DFT results

Formula, Space group, Case, Functional, Remark, Top optical phonon [cm⁻¹], experimental value
Ba2BiTaO6, I4/m, -1.2% uniaxial strain along [001], DFT-r2SCAN, without LO-TO splitting, 789, -
Sc3AlGaN5, Imm2, -, DFT-PBE, without LO-TO splitting, 664, -
Ir2Si, "P6_3/mmc, no. 194", at p = 20 GPa, DFT-PBEsol, without LO-TO splitting, 408, -
Zn4CdMg3S8, "Pm, no. 6", -, MACE-MPA-0 (machine-learned potential), without LO-TO splitting, 355, -
rhombohedral AlBiO3, -, -, DFT-PBEsol, without LO-TO splitting, 720, -
monoclinic InSe, C2/m, -, DFT (LDA), doubtful: it relaxed to a cell whose proportions differ from the given one's by over 8%; without LO-TO splitting, 220, "InSe (gamma (layered), R3m): highest zone-centre phonon = 227 cm⁻¹ (Raman)"
In4P2AsSb, "Amm2, no. 38", -, GFN1-xTB (tight binding), without LO-TO splitting, 322, -
rock-salt sodium chloride, -, -, DFT-r2SCAN, without LO-TO splitting, 179, "NaCl (Fm-3m): highest zone-centre phonon = 164 cm⁻¹ (film, far-infrared transmission)"
TaGaCd2P4, "Pmm2, no. 25", using the Cd2GaTaAs4 cell parameters, DFT-PBEsol, without LO-TO splitting, 364, -
ordered Hf0.5Zr0.5S2, "P-3m1, no. 164", uniaxially strained by -1.6% along [1-100], PBE+D3(BJ), without LO-TO splitting, 351, -
Cs2LiMnF6, Fm-3m, -, PET-OMat-S (machine-learned potential), without LO-TO splitting, 431, -
SiGe, Pmma, +1% biaxial strain in the (001) plane, DFT-PBE, without LO-TO splitting, 460, "Si0.5Ge0.5 (diamond-type random alloy, Fd-3m): highest zone-centre phonon = 490 cm⁻¹ (film, 300 K, Raman scattering)"
Fe2Sc2N3Cl3, "P-6m2, no. 187", -, SevenNet-l3i5 (machine-learned potential), not the ground state; without LO-TO splitting, 606, -
Ga2TeSe, -, "sheet, +2% uniaxial strain in its plane, at right angles to a shortest lattice vector", DFT (LDA), without LO-TO splitting, 301, -
Sn2Ge2SeS, P4mm, -, PET-OMAD-S (machine-learned potential), without LO-TO splitting, 166, -
PtS2, P-3m1, -, PBE+D3(BJ), without LO-TO splitting, 332, "PtS2 (P-3m1): highest zone-centre phonon = 343 cm⁻¹ (film, Raman)"